First-principles data

Within EAM (force field), NiCu₃Al [R3m] (remark: without LO-TO splitting) is found to have a maximum zone-center phonon frequency (no LO-TO splitting) of 272 cm-1. HfVSe₄ [P3̄m1] ((0001) biaxial strain, ε = +2%) was studied in DFT-LDA, where its DOS within ~0.4 eV of EF equals 0.515 states/eV per atom, its spin polarisation in the vicinity of the Fermi level equals 59.19 % and its largest local spin magnetic moment μ_spin equals 1.151 Bohr magnetons. CuAu-ordered GaAs₀.₅Sb₀.₅ (uniaxially strained by +3% along [001]) was studied in DFT (PBE), where its volume equals 27.1 Å³ per atom. Cu₂CoSnSe₄ [Fmm2] (uniaxially strained by +1.5% along [001]) was studied in MACE-MPA-0 (machine-learned potential), where its strain energy per atom equals 0.488 meV per atom and its uniaxial normal stress (compression negative) equals 0.468 GPa. Within DFT (PBE), Ti₃Nb₃Al₂C₄ [P3̄m1] ((101̄0) biaxial strain, ε = +1.5%) is found to have a volume of 13.5 Å³ per atom. Sn₃SSe₅ [P3m1] (uniaxially strained by -1.5% along [0001]) was studied in PBE+D3(BJ), where its volume equals 24.7 Å³ per atom. Within PET-OMat-S (machine-learned potential), NaPdSi₂ [Cmcm] is found to have a volume of 18.5 Å³ per atom. Within MACE-MPA-0 (machine-learned potential), a 2D form of ordered In₀.₅Ga₀.₅Se (biaxial strain ε∥ = +2%) is found to have a strain energy per atom of 6.290 meV per atom and a mean in-plane 2D stress (positive = tensile) of 1.405 N/m. Within DFT (PBE), ordered In₀.₂Ga₀.₂Al₀.₆As [R3m] is found to have an enthalpy of formation of -0.39 eV/atom. As measured, SrZn2N2 (P-3m1) has a band gap of 1.6 eV (powder). Within PBE+rVV10L, SrZn₂N₂ [P3̄m1] is found to have a calculated minimum direct band gap of 0.454 eV. In the lab, MgTiO3 (R-3) shows a band gap of 3.7 eV (geikielite). geikielite (MgTiO3) [R-3] was studied in GW (G₀W₀@PBEsol), where its calculated E_gap equals 5.77 eV. TiRuNi₂Si₈ [Cmmm] (pressure: 12 GPa) was studied in DFT (PBEsol), where its longest Ti bond length in the first coordination shell equals 2.504 Å and its volume change equals -6.352 %.